First-principles data

Task: estimate the GW (G0W0@r2SCAN) result for InAlP2 (P3m1).
Answer: calculated E_gap 2.30 eV
Experimentally, In0.5Al0.5P (zincblende random alloy, F-43m) has a smallest direct gap of 2.6 eV (film, low-temperature optical absorption).